In2SeS, two-dimensional crystal, biaxial in-plane strain ε = -2%
functional: SevenNet-0 (machine-learned potential)
remark: without LO-TO splitting
highest phonon wavenumber at q = 0 (without LO–TO splitting): 279 cm⁻¹

1T-TaSe2 (P-3m1), -1.5% biaxial strain in the (0001) plane
functional: PBE+D3(BJ)
remark: without LO-TO splitting
highest phonon wavenumber at q = 0 (without LO–TO splitting): 275 cm⁻¹

cubic gallium mononitride
functional: GGA-PBEsol
remark: without LO-TO splitting
highest phonon wavenumber at q = 0 (without LO–TO splitting): 534 cm⁻¹
measured: highest zone-centre phonon = 552 cm⁻¹

AlCl3 (aluminium trichloride) (C2/m), under biaxial strain of +2% in the (001) plane, other dimensions fixed
functional: PBE+D3(BJ)
remark: without LO-TO splitting
highest phonon wavenumber at q = 0 (without LO–TO splitting): 430 cm⁻¹

Sb2Se2Te, sheet
functional: GGA-PBE
remark: without LO-TO splitting
highest phonon wavenumber at q = 0 (without LO–TO splitting): 190 cm⁻¹

Sr3Mg3N4 (P2/m)
functional: PET-OMat-S (machine-learned potential)
remark: without LO-TO splitting
highest phonon wavenumber at q = 0 (without LO–TO splitting): 692 cm⁻¹

Mn3Co2Ni (P4/mmm)
functional: GGA-PBE
remark: without LO-TO splitting
highest phonon wavenumber at q = 0 (without LO–TO splitting): 300 cm⁻¹

Hg4S3Se (P3m1)
functional: SevenNet-l3i5 (machine-learned potential)
remark: without LO-TO splitting
highest phonon wavenumber at q = 0 (without LO–TO splitting): 260 cm⁻¹